Calculated properties

## Pb2CdSnTe4 (space group Fmmm)
PBEsol results
remark: doubtful: it relaxed to a cell whose proportions differ from the given one's by over 8%
volume: 31 Å³ per atom

## Fe5CoPt6 (space group Immm)
EAM (force field) results
volume: 13 Å³ per atom

## monoclinic Bi2Sc6SbTe3 (space group C2/m)
PET-MAD-S 1.6 (machine-learned potential) results
volume: 26 Å³ per atom

## Eu3SnZnTe5 (space group R3m)
r²SCAN results
volume: 32 Å³ per atom

## tetragonal Al4Ni2CoNb (space group P4/mmm)
PET-OMat-S (machine-learned potential) results
volume: 13 Å³ per atom

## tetragonal PbGe3 (space group P-4m2), +0.5% biaxial strain in the (110) plane
WC results
volume: 27 Å³ per atom

## cubic NiFr2F6 (space group Fm-3m)
PET-MAD-S 1.6 (machine-learned potential) results
volume: 20 Å³ per atom

## cubic InIrMn2 (space group F-43m)
SevenNet-l3i5 (machine-learned potential) results
volume: 15 Å³ per atom

## monoclinic Pt2NbSe3Te3 (space group Cm)
rev-vdW-DF2 results
volume: 25 Å³ per atom

## cubic Cu3AsS4 (space group P-43m), -0.8% biaxial strain in the (001) plane
PBEsol results
volume: 18 Å³ per atom
experimental value: unstrained Cu3AsS4 (Pmn21): volume = 18.37 Å³/atom (diffraction)

## Pb3ZnTe4 (space group R-3m)
r²SCAN results
volume: 32 Å³ per atom

## rhombohedral Cd5SSeTe3 (space group R3m), +3% biaxial strain in the (0001) plane
Stillinger-Weber (force field) results
volume: 32 Å³ per atom

## tetragonal PbPd7As2 (space group I4/mmm)
r2SCAN-L results
volume: 17 Å³ per atom

## tetragonal gallium bismide (space group I4/m), at 4 GPa
PBEsol results
volume: 24 Å³ per atom

## AgInSeS (space group R3m)
PET-OMAD-S (machine-learned potential) results
volume: 20 Å³ per atom

## Fe4PtNi3 (space group C2/m)
SevenNet-0 (machine-learned potential) results
volume: 12 Å³ per atom

## 3R-CuLaO2
r²SCAN results
volume: 18 Å³ per atom
experimental value: volume = 18.10 Å³/atom (diffraction)

## Li2CaMgBr6 (space group R3)
PBEsol results
volume: 25 Å³ per atom

## TaTiSi3C5 (space group Cm), +2% uniaxial strain along [001]
r²SCAN results
volume: 12 Å³ per atom

## monoclinic SnCuLiTe3 (space group P21/m)
PET-OMAD-S (machine-learned potential) results
volume: 26 Å³ per atom

## Bi4SeS (space group P-3m1)
r2SCAN+rVV10 results
volume: 30 Å³ per atom

## tetragonal MgPdLa2Sb2O2 (space group P-4m2)
PBEsol results
volume: 21 Å³ per atom

## triclinic Tl2ScYSe4 (space group P1)
PBEsol results
volume: 26 Å³ per atom

## orthorhombic In2BNAs2 (space group Imm2)
SevenNet-l3i5 (machine-learned potential) results
volume: 19 Å³ per atom

## monoclinic AlCdCuSe3 (space group Cm)
PBEsol results
volume: 23 Å³ per atom

## trigonal Mo3S5Se (space group P3m1)
GFN1-xTB (tight binding) results
remark: doubtful: it relaxed to a cell whose proportions differ from the given one's by over 8%
volume: 18 Å³ per atom

## fluorite-type Sn2Pt
optB88-vdW results
volume: 23 Å³ per atom
experimental value: volume = 22.25 Å³/atom (diffraction)

## orthorhombic Mo2Ti2CN (space group Imm2), -1.5% biaxial strain in the (100) plane
optB88-vdW results
volume: 13 Å³ per atom

## monoclinic Sn2InAg6 (space group C2/m)
PBEsol results
remark: doubtful
volume: 20 Å³ per atom

## Sc3CoAg2 (space group Cmmm), +1.2% biaxial strain in the (001) plane
HSE06 results
volume: 19 Å³ per atom

## rhombohedral germanium carbide (space group R3m)
r²SCAN results
volume: 12 Å³ per atom

## monoclinic Zn8SeS3Te4 (space group C2)
r²SCAN results
volume: 24 Å³ per atom